Simulation summary

| formula | space group | case | experimental value | theory | volume per atom [A^3/atom] |
|---|---|---|---|---|---|
| SrCaO2 | R-3m | at 4 GPa | - | PET-MAD-S 1.6 (machine-learned potential) | 14.9 |
| Sc2Cd3SnO8 | Cm | - | - | r2SCAN meta-GGA | 14.0 |
| ordered Mg0.75Zn0.25O | No. 47 | uniaxial strain ∥ [100]: -2% | - | rigid-ion Morse (force field) | 9.3 |
| NiSi | Pmmn | - | NiSi (Pnma): volume 12.09 Å³/atom (diffraction) | r2SCAN meta-GGA | 11.3 |
| Ag6InSi | No. 123 | - | - | DFT (PBEsol) | 16.9 |
| NbZr2N3 | P-3m1 | - | - | PET-OMAD-S (machine-learned potential) | 11.3 |
| K2AgBi | No. 63 | uniaxial strain ∥ [100]: -1.5% | unstrained K2AgBi (C2221): volume 35.01 Å³/atom (diffraction) | DFT (PBE) | 36.6 |
| 2H-PbI2 | - | ε_biax = -0.75% in the (0001) plane | unstrained PbI2 (P-3m1): volume 41.79 Å³/atom (diffraction) | PBE+D3(BJ) | 41.5 |
| SnReS3Se | No. 156 | - | - | vdW-DF | 23.7 |
| AuLiI2 | No. 160 | - | - | DFT (PBEsol) | 32.4 |
| CsLu2CAs | No. 99 | - | - | DFT (PBEsol) | 31.7 |
| RuNiAl2 | No. 123 | - | - | DFT-LDA | 12.2 |
| LiNbO3 | C2/m | - | LiNbO3 (R3c): volume 10.62 Å³/atom (293 K, diffraction) | DFT (PBE) | 12.6 |
| SnSi11 | No. 8 | ε_biax = +1.5% in the (001) plane | - | DFT (PBEsol) | 21.5 |
| ordered Sc0.6In0.4N | No. 166 | ε_biax = +2.4% in the (0001) plane | - | PET-OMAD-S (machine-learned potential) | 12.1 |
| ScTaGa2 | No. 47 | - | - | MACE-MPA-0 (machine-learned potential) | 17.3 |
| Ni3Sn2Sb2 | C2/m | - | - | DFT-LDA | 17.3 |
| BaCuHfO4 | No. 107 | at p = 8 GPa | - | DFT (PBE) | 13.1 |
| ordered Si0.125Ge0.875 | No. 25 | ε_biax = +0.5% in the (001) plane | - | DFT (PBE) | 23.7 |
| K2Ag2SeTe | No. 99 | uniaxial strain ∥ [001]: +0.8% | - | PET-OMat-S+D3(BJ) (machine-learned potential) | 27.2 |
| HfNbN2 | No. 187 | - | - | SCAN | 11.1 |
| TaMoN | No. 129 | ε_biax = -0.75% in the (110) plane | unstrained TaMoN (P4/nmm): volume 12.34 Å³/atom (diffraction) | MACE-MPA-0 (machine-learned potential) | 12.1 |
| zinc-blende CdS | - | - | volume 24.81 Å³/atom (diffraction) | DFT-LDA | 24.1 |
| BaSc2TiO6 | No. 155 | - | - | MACE-MPA-0 (machine-learned potential) | 13.7 |